DFT results

Formula	Space group	Case	Functional	Remark	Highest phonon wavenumber at q = 0 (without LO–TO splitting) [cm-1]	measured
In4RbI5	I4/m, #87	+2.25% (001) biaxial strain	GGA-PBEsol	without LO-TO splitting	115	-
AuLi2Cl	Fm-3m, #225	-	HSEsol	without LO-TO splitting	238	-
Zr3Ti6CN2	C2/m	+1.6% biaxial strain in the (001) plane	r2SCAN meta-GGA	without LO-TO splitting	638	-
SnPbS3	C2/m, #12	-	r2SCAN meta-GGA	without LO-TO splitting	347	-
Mg2ZnO3	Cc	-1.2% biaxial strain in the (001) plane	GGA-PBEsol	without LO-TO splitting	554	-
CuAuSrGe2	I-4m2, #119	+1.5% (001) biaxial strain	HSE06 hybrid DFT	without LO-TO splitting	222	-
Mg3VRh4	R-3m	-	GGA-PBEsol	without LO-TO splitting	337	-
BiZrLi	P4/nmm, #129	with the lattice vectors of ScZrBi	HSEsol	without LO-TO splitting	253	-
Ca2BeO3	Imm2, #44	-	GGA-PBEsol	without LO-TO splitting	606	-
PtTiGe	P-6m2, #187	-	r2SCAN meta-GGA	without LO-TO splitting	243	-
CsIF2	P63/mmc	-	vdW-DF3-opt1	without LO-TO splitting	461	-
ZnCdSi2SbP3	P1, #1	at 4 GPa	r2SCAN meta-GGA	without LO-TO splitting	500	-
CsHO	Cmc21	-1.5% biaxial strain in the (001) plane	GGA-PBEsol	without LO-TO splitting	3311	-
Sn2AsTe	R-3m, #166	-	DFT-LDA	without LO-TO splitting	140	-
LiBiCl6	P312	-	r2SCAN meta-GGA	without LO-TO splitting	270	-
Al2ZnSe4	P-42m, #111	-	GGA-PBEsol	without LO-TO splitting	403	-
Ni2Co	I4/mmm, #139	-1% (001) biaxial strain	SevenNet-0 (machine-learned potential)	without LO-TO splitting	271	-
YScAu2Ge2	P3m1	-0.8% biaxial strain in the (0001) plane	PET-OMat-S (machine-learned potential)	without LO-TO splitting	222	-
ZnTiO3	P-1	-	r2SCAN meta-GGA	without LO-TO splitting	851	-
La2CaTe3	P-3m1, #164	-	GGA-PBEsol	without LO-TO splitting	170	-
ZnSiAsP	I2_12_12_1, #24	-	r2SCAN meta-GGA	without LO-TO splitting	464	-
Ti2Nb	Fd-3m, #227	-	SevenNet-l3i5 (machine-learned potential)	without LO-TO splitting	219	-
CuAg2GeS4	I-4, #82	-	GGA-PBEsol	without LO-TO splitting	357	-
Ca2CuO3	Immm	-1% uniaxial strain along [100]	GGA-PBEsol	without LO-TO splitting	652	unstrained Ca2CuO3 (Immm): highest zone-centre phonon = 670 cm⁻¹ (powder, FTIR transmission)